## BiSb3Se2Te4 in #160
PET-OMat-S+D3(BJ) (machine-learned potential) results
formation energy from the elements: -0.18 eV/atom

## TaMo3S8 in P-6m2
r2SCAN+D3(BJ) results
formation energy from the elements: -1.09 eV/atom

## AlBAs2 in #38
r2SCAN+rVV10 results
remark: doubtful: it includes the strain energy of another functional's geometry
formation energy from the elements: 0.33 eV/atom

## Be2AsI in #156
DFT-LDA results
formation energy from the elements: -0.24 eV/atom

## NbZrTa2Si8 in #38
PW91 results
remark: doubtful: it includes the strain energy of another functional's geometry
formation energy from the elements: -0.36 eV/atom

## 2H-tantalum(IV) sulfide in #194
PBE+D3(BJ) results
formation energy from the elements: -1.17 eV/atom
experiment: formation enthalpy = -354 kJ/mol (powder, Kubaschewski's thermochemical tables)

## Li3AgAuH5 in #44
r2SCAN+SOC results
remark: doubtful: it includes the strain energy of another functional's geometry
formation energy from the elements: -0.13 eV/atom

## Mn4HgPb in #187
DFT-LDA results
remark: not the ground state; doubtful: it includes the strain energy of another functional's geometry
formation energy from the elements: 0.62 eV/atom

## FeCo2Ni in #123
SevenNet-l3i5 (machine-learned potential) results
formation energy from the elements: 0.01 eV/atom

## AlB3N2P2 in #156
DFT-LDA results
formation energy from the elements: -0.35 eV/atom

## PdPt2Ni in #47
GGA-PBE results
formation energy from the elements: -0.04 eV/atom

## Os2HgZn4Ga in #166
RPBE results
formation energy from the elements: 0.31 eV/atom

## NaHHf2O5 in #8
BLYP results
remark: doubtful: it includes the strain energy of another functional's geometry
formation energy from the elements: -2.95 eV/atom

## Ti5CoSb2 in #140
GGA-PBE results
formation energy from the elements: -0.45 eV/atom

## Cd7SnS4Se4 in #65
MACE-MPA-0 (machine-learned potential) results
formation energy from the elements: -0.48 eV/atom

## KSnP in P63mc
PET-OMAD-S+D3(BJ) (machine-learned potential) results
formation energy from the elements: -0.41 eV/atom

## ordered PtGe0.5Si0.5 in #31
PET-OMat-S (machine-learned potential) results
formation energy from the elements: -0.56 eV/atom

## GeSi9 in R3m
SCAN results
remark: doubtful: it includes the strain energy of another functional's geometry
formation energy from the elements: 0.01 eV/atom

## ordered In0.5Ga0.25Al0.25Sb in #156
GGA-PBEsol results
formation energy from the elements: -0.07 eV/atom

## RbGe2AsBr2 in P-6m2
r²SCAN results
formation energy from the elements: -0.61 eV/atom

## Ba3WS6 in #225
PW91 results
remark: doubtful: it includes the strain energy of another functional's geometry
formation energy from the elements: -1.27 eV/atom

## HfZrVSe6, sheet
MACE-MPA-0 (machine-learned potential) results
formation energy from the elements: -1.09 eV/atom

## ordered HfSe1.5Te0.5 in #164, P-3m1 order with 12% unlike pairs
rev-vdW-DF2 results
remark: doubtful: it includes the strain energy of another functional's geometry
formation energy from the elements: -1.28 eV/atom

## TaWC2 in #123
PW91 results
formation energy from the elements: -0.23 eV/atom

## Hf2CAl in #44
r²SCAN results
formation energy from the elements: -0.33 eV/atom

## MgZn5O6 in #8
PBE+D3 results
remark: doubtful: it includes the strain energy of another functional's geometry
formation energy from the elements: -1.73 eV/atom

## Mg2AsF in #160
GGA-PBE results
formation energy from the elements: -1.34 eV/atom

## LaFePtSn2 in #119
r²SCAN results
remark: doubtful: it includes the strain energy of another functional's geometry
formation energy from the elements: -0.56 eV/atom

## Ta2Nb3C2N3 in #38
r²SCAN results
formation energy from the elements: -0.95 eV/atom

## LaCo3Sn7 in #167
GGA-PBE results
formation energy from the elements: -0.18 eV/atom

## ScInC3N6 in #161
r²SCAN results
formation energy from the elements: -0.48 eV/atom

## CdSnMgO3 in #25
GGA-PBE results
remark: doubtful: it includes the strain energy of another functional's geometry
formation energy from the elements: -1.50 eV/atom